crystal; symmetry; system; experimental value; functional; computed band gap [eV]
ordered Hf0.5Zr0.5SnSe4; -; 2D sheet; -; DFT-PBEsol; 0.00
ordered In0.5Al0.5N; P3m1, trigonal; -; In0.5Al0.5N (alloy, wurtzite, P63mc): optical gap = 2.56 eV (film, sputtered on sapphire, degenerate n-type 10^20-10^21 cm-3, Burstein-Moss shifted); TPSS; 0.79
FeB-type HfSi; Pnma, orthorhombic; (001) surface, t_film = 5.2 Å; -; DFT (LDA); 0.00
chalcopyrite AgGaS2; -; (110) surface, t_film = 4.1 Å; bulk AgGaS2 (chalcopyrite, I-42d): band gap = 2.64 eV; HSE06@PBE; 3.52
stibnite Sb2S3; Pnma, orthorhombic; 2D sheet, 2-layer; bulk Sb2S3 (Pnma): band gap = 1.63 eV (300 K, direct); r2SCAN+rVV10; 1.53
ordered AlP0.5As0.25Sb0.25; R3m, rhombohedral; (11-20) surface, t_film = 6.1 Å; -; DFT-HSE06; 0.74
SnSSe; P3m1; sheet, 3 layers; SnSSe (alloy, P-3m1): band gap = 1.59 eV (nanostructure, diffuse reflectance); PBE0@PBE; 2.03
MgIn2Se4; R-3m, rhombohedral; 2D sheet, thickness 1 layer; -; r2SCAN+rVV10; 1.18